Calculated properties

SrCa2As2 (space group P-3m1, No. 164) (-2.4% (0001) biaxial strain) was studied in r2SCAN+D3(BJ)-ATM (remark: without LO-TO splitting), where its highest phonon wavenumber at q = 0 (without LO–TO splitting) equals 237 1/cm.

MgTiAuPt (space group F-43m) was studied in MACE-MPA-0 (machine-learned potential) (remark: without LO-TO splitting), where its highest phonon wavenumber at q = 0 (without LO–TO splitting) equals 266 1/cm.

ordered Ga0.2Al0.8N (space group I-4, No. 82) was studied in PET-MAD-S 1.6 (machine-learned potential) (remark: without LO-TO splitting), where its highest phonon wavenumber at q = 0 (without LO–TO splitting) equals 727 1/cm.

Within DFT-r2SCAN, Ca2Pb3O8 (space group C2/m, No. 12) (remark: without LO-TO splitting) is found to have a highest phonon wavenumber at q = 0 (without LO–TO splitting) of 555 1/cm.

Within DFT-HSE06, VMnGa2 (space group F-43m, No. 216) (remark: doubtful: a missing or small moment may come from starting with too little spin, or none; without LO-TO splitting) is found to have a highest phonon wavenumber at q = 0 (without LO–TO splitting) of 257 1/cm.

WO2 (space group R3m) was studied in DFT (LDA) (remark: without LO-TO splitting), where its highest phonon wavenumber at q = 0 (without LO–TO splitting) equals 736 1/cm.

MgSnO3 (space group P21/m, No. 11) was studied in rVV10 (remark: without LO-TO splitting), where its highest phonon wavenumber at q = 0 (without LO–TO splitting) equals 709 1/cm.

Within DFT-PBEsol, In3As2Sb (space group Pmn21) (remark: without LO-TO splitting) is found to have a highest phonon wavenumber at q = 0 (without LO–TO splitting) of 218 1/cm.

Within r2SCAN+D3(BJ), Sn2TiS2Se4 (space group P-3m1, No. 164) (remark: without LO-TO splitting) is found to have a highest phonon wavenumber at q = 0 (without LO–TO splitting) of 311 1/cm.

chalcopyrite AgInSe2 (space group I-42d, No. 122) was studied in DFT-r2SCAN (remark: without LO-TO splitting), where its highest phonon wavenumber at q = 0 (without LO–TO splitting) equals 207 1/cm. In the lab, it shows a highest zone-centre phonon of 219 cm⁻¹ (single crystal, polarised far-infrared reflectivity at room temperature).

Within PET-OMAD-S (machine-learned potential), La2Pd2GeAs (space group P-6m2, No. 187) (4 GPa) (remark: without LO-TO splitting) is found to have a highest phonon wavenumber at q = 0 (without LO–TO splitting) of 218 1/cm.

Ga2SbS4 (space group I4/m) was studied in PET-OMAD-S (machine-learned potential) (remark: without LO-TO splitting), where its highest phonon wavenumber at q = 0 (without LO–TO splitting) equals 386 1/cm.

Within DFT-r2SCAN, AlB2-type YSi2 (uniaxially strained by +3.6% along [1-100]) (remark: without LO-TO splitting) is found to have a highest phonon wavenumber at q = 0 (without LO–TO splitting) of 440 1/cm.

ordered Sn0.4Si0.4Ge0.2 (space group R3m, No. 160) (-2.4% [0001] uniaxial strain, lateral dimensions fixed) was studied in PET-OMat-S (machine-learned potential) (remark: without LO-TO splitting), where its highest phonon wavenumber at q = 0 (without LO–TO splitting) equals 385 1/cm.

Within DFT-PBEsol, ordered Zr2.5Ti0.5Sn (space group I4/mmm, No. 139) (+4.5% shear deformation between [001] and [110]) (remark: without LO-TO splitting) is found to have a highest phonon wavenumber at q = 0 (without LO–TO splitting) of 213 1/cm.

ordered Mg0.25Cd0.75S (space group P-43m, No. 215) was studied in DFT-PBEsol (remark: without LO-TO splitting), where its highest phonon wavenumber at q = 0 (without LO–TO splitting) equals 331 1/cm.

Within HSE06+D3, H (space group I4/mmm, No. 139) (1 GPa) (remark: without LO-TO splitting) is found to have a highest phonon wavenumber at q = 0 (without LO–TO splitting) of 4354 1/cm. As measured, H2 (P63/mmc) at ambient pressure has a highest zone-centre phonon of 4150 cm⁻¹ (coherent Raman spectroscopy of the Q1(0) vibron).

TiSnS3Se (space group Pm, No. 6) was studied in HSE06+D3(BJ) (remark: without LO-TO splitting), where its highest phonon wavenumber at q = 0 (without LO–TO splitting) equals 372 1/cm.

Within PET-OMat-S (machine-learned potential), W2B (space group I4/mcm, No. 140) (remark: without LO-TO splitting) is found to have a highest phonon wavenumber at q = 0 (without LO–TO splitting) of 558 1/cm.

Within DFT-PBEsol, ordered CaS0.75Se0.25 (space group P4/mmm, No. 123) (0.5 GPa) (remark: without LO-TO splitting) is found to have a highest phonon wavenumber at q = 0 (without LO–TO splitting) of 281 1/cm.

Within DFT-PBEsol, Cu2CdPbSTe3 (space group Cm, No. 8) (keeping the Cu2CdGeSTe3 lattice) (remark: without LO-TO splitting) is found to have a highest phonon wavenumber at q = 0 (without LO–TO splitting) of 336 1/cm.

TiNbGe4 (space group F222, No. 22) was studied in PET-OMAD-S (machine-learned potential) (remark: without LO-TO splitting), where its highest phonon wavenumber at q = 0 (without LO–TO splitting) equals 295 1/cm.

Ca3AsBr3 (space group Pm-3m, No. 221) was studied in DFT-PBEsol (remark: without LO-TO splitting), where its highest phonon wavenumber at q = 0 (without LO–TO splitting) equals 199 1/cm.

Within DFT-HSE06, IrAgCuAl (space group F-43m) (on the lattice of IrPdCuAl) (remark: without LO-TO splitting) is found to have a highest phonon wavenumber at q = 0 (without LO–TO splitting) of 306 1/cm.

ZnS (space group P63mc, No. 186) was studied in DFT-PBEsol (remark: without LO-TO splitting), where its highest phonon wavenumber at q = 0 (without LO–TO splitting) equals 339 1/cm. When ZnS (F-43m) is measured, the highest zone-centre phonon is 278 cm⁻¹ (at 16 K, by Raman scattering).

AlPS4 (space group I-4, No. 82) (+0.5% (001) biaxial strain) was studied in DFT-r2SCAN (remark: without LO-TO splitting), where its highest phonon wavenumber at q = 0 (without LO–TO splitting) equals 546 1/cm.

NaScBi2O6 (space group R3, No. 146) (+3% (0001) biaxial strain) was studied in DFT-PBEsol (remark: without LO-TO splitting), where its highest phonon wavenumber at q = 0 (without LO–TO splitting) equals 514 1/cm.

Ti2WCu (space group P4/mmm) was studied in DFT-PBEsol (remark: without LO-TO splitting), where its highest phonon wavenumber at q = 0 (without LO–TO splitting) equals 302 1/cm.

Within PET-OMat-S (machine-learned potential), LaAgTe (space group P4/nmm, No. 129) (remark: without LO-TO splitting) is found to have a highest phonon wavenumber at q = 0 (without LO–TO splitting) of 140 1/cm.

Within PET-OMat-S (machine-learned potential), GaAl4As4Bi (space group I-4m2, No. 119) (remark: without LO-TO splitting) is found to have a highest phonon wavenumber at q = 0 (without LO–TO splitting) of 365 1/cm.

Within DFT-r2SCAN, Ga6AlBi7 (space group R3m) (remark: without LO-TO splitting) is found to have a highest phonon wavenumber at q = 0 (without LO–TO splitting) of 290 1/cm.

Within DFT-r2SCAN, Li2ZnSiS4 (space group I-4, No. 82) (remark: without LO-TO splitting) is found to have a highest phonon wavenumber at q = 0 (without LO–TO splitting) of 510 1/cm.